DFT results

GeClF (P21/c, #14) / r2SCAN+rVV10 / formation energy -1.6 eV per atom
silver zinc fluoride AgZnF3 (R-3c, #167) / HSE06 / formation energy -1.9 eV per atom
magnesium manganese bromide MgMnBr6 (R-3, #148) / r2SCAN+rVV10 / largest atom-resolved magnetic moment 3.20 Bohr magnetons / net magnetization 0.17 T / energy advantage of parallel spin alignment over the best alternative arrangement 3 meV per magnetic atom
cubic lanthanum oxide fluoride (F-43m, #216) / r²SCAN / static relative permittivity 16
CaLaH4F (R3m, #160) / r²SCAN / crystallographic density Dx 3.87 g/cm^3 / signed distance to the hull of all other phases (positive above) 48 meV/atom / cohesive energy Ec 3.72 eV per atom
Cs2KSc3Hf2S10 (C2/m, #12) / r²SCAN / ion-clamped dielectric constant 5.12
Si2Se3Cl2 (Imm2, #44) / r2SCAN+D4 / formation energy -0.8 eV per atom
potassium tetrahydridoborate (KBH4) (P3m1, #156) / r²SCAN / theoretical smallest valence-to-conduction band separation at the same k-point 6.80 eV
potassium lutetium sulfide (KLuS2) (R-3m, #166) / r2SCAN+rVV10 / formation energy -2.2 eV per atom
BiCdAsBr2 (P3m1, #156) / rev-vdW-DF2 / formation energy -0.5 eV per atom
KSbSe2 (C2/c, #15) / HSE06 / theoretical band gap Eg 1.8 eV
beta-ditin pyrophosphate / HSE06 / theoretical smallest valence-to-conduction band separation at the same k-point 4.50 eV
Rb2GeS3 (C2/m, #12) / the Bethe-Salpeter equation (on r2SCAN's bands) / Bethe-Salpeter binding energy Eb of the first singlet exciton 1.228 eV / energy separation from S1 to the first bright excitonic state 675 meV / total oscillator strength of the first bright excitonic transition 0.32 per nm³ / polarization-maximized oscillator strength of the lowest bright excitonic transition 1.0 per nm³ / exciton singlet–triplet splitting 213.8 meV
barium lanthanum phosphide Ba2LaP2 (P-3m1, #164) / PBE / formation energy -1.1 eV per atom
thiospinel CuIr2S4 / r²SCAN / crystallographic density Dx 8.00 g/cm^3 / signed distance to the hull of all other phases (positive above) -42 meV/atom / cohesive energy Ec 4.77 eV per atom / DOS at the Fermi level 0.56 per eV per atom [experiment: density 7.84 g/cm³ (cuproiridisite)]
gold scandium sulfide AuScS2 (R-3m, #166) / r2SCAN, of the electrons alone, at long wavelengths / n_max − n_min 0.380 / RI 2.699
PbSn(PO4)2 (R-3, #148), window: 120 400 / PBEsol / frequency of the most intense Raman mode in the 120–400 cm⁻¹ range 375 1/cm / absolute Raman efficiency of the dominant line in the 120–400 cm⁻¹ window 273.0 10⁻⁹ per cm and steradian / total Raman scattering efficiency in the 120–400 cm⁻¹ range (excluding LO modes) 396.7 10⁻⁹ per cm and steradian / area of the most intense Raman band in the 120–400 cm⁻¹ range as a percentage of the full-spectrum area 44 % / maximum zone-center phonon frequency without the nonanalytic correction 1124 1/cm
CuI (Fm-3m) / r²SCAN / crystallographic density Dx 6.78 g/cm^3 / signed distance to the hull of all other phases (positive above) 249 meV/atom / cohesive energy Ec 2.54 eV per atom [experiment: CuI (F-43m): density 5.65 g/cm³ (298 K), cohesive energy 2.65 eV per atom]
TmAg2AsSe4 (P2, #3) / r²SCAN (remark: 4f levels left out) / theoretical band gap Eg 0.8 eV
SrPbAlNbO6 (P42/mmc, #131) / r²SCAN / volume 12 A^3/atom
Ac2TiGe2O9 (I222) / r²SCAN / e33,max 0.87 C m⁻² / d33,max 7.2 pC/N / g33,max 36.2 mV m/N / max. piezoelectric shear coefficient d_shear 14.8 pC/N / dh 0.0 pC/N / maximum electromechanical coupling coefficient k_t² 2.1 %
molybdenum sulfoselenide (MoSeS) (R3m, #160), temperature: 300, bands: hse06, carriers: holes, doping: 19 / derived from HSE06+D3 and from r2SCAN's bands fitted to HSE06's (with spin-orbit coupling) / bandgap calculated with spin–orbit coupling (SOC) 1.09 eV [experiment: MoSeS (P3m1): optical gap 1.78 eV (film, 1 layer, 0 K, photoluminescence of the neutral exciton)]
Zr6MoSb2 (P-62m), wavelength: 633, thickness: 10 / PBEsol / lowest of the three principal plasma energies 1.84 eV / principal plasma energy ratio ħω_p,mid/ħω_p,max 0.55 / optical reflectivity at a wavelength of 633 nm 55 % / LSPR quality factor −ε′/ε″ (λ = 633 nm) 0.00 / lightness in CIE L*a*b* colour space 79 / CIE a* -2
magnesium iridium antimonide MgIrSb (F-43m, #216) / r²SCAN / bulk modulus K 122 GPa
In6Te2Se7 (Cm, #8) / HSE06 / theoretical smallest valence-to-conduction band separation at the same k-point 1.47 eV
KTaOBr4 (C2) / HSE06+D3 / theoretical band gap Eg 3.3 eV
double perovskite Ba2YSbO6 (Fm-3m) / an independent-particle absorption spectrum (r2SCAN, shifted to HSE06's gap) / threshold energy hν for an absorption coefficient of 1 per micron 6.29 eV / independent-particle electronic dielectric constant 3.72 / Abbe number 46.4 / spread in the absorption edge across light polarizations 0.00 eV / theoretical energy of the absorption threshold above the fundamental gap 0.56 eV
CaPbSn intermetallic (R3m, #160) / PBEsol, quasi-harmonic to first order / αL (directional mean, 300 K, PBEsol) 15.5 ×10⁻⁶ K⁻¹ / DFT-PBEsol average linear TEC in the range 300–1000 K 15.8 ×10⁻⁶ K⁻¹ / average Grüneisen parameter at 300 K (PBEsol) 1.29 / thermal pressure coefficient αK_T at 300 K (PBEsol) 1.65 MPa/K
sodium molybdenum selenide NaMo6Se8 (R-3, #148) / PBEsol / crystallographic density Dx 6.73 g/cm^3 / DOS at the Fermi level 0.62 per eV per atom
bismuth copper selenium oxide (BiCuOSe) (P4/nmm, #129) / PBEsol, harmonic / highest PBEsol phonon frequency 478 1/cm / most negative imaginary-mode wavenumber calculated with the PBEsol functional (0 if none) 0 1/cm / PBEsol frequency of the lowest zone-center optical mode (imaginary given as negative) 52 1/cm
Rb2NaY(BO3)2 (P-3m1, #164) / HSE06 (remark: without LO-TO splitting) / maximum zone-center phonon frequency (no LO-TO splitting) 1200 1/cm
TaO(AsO4) (Pnma) / PBEsol / formation energy -2.1 eV per atom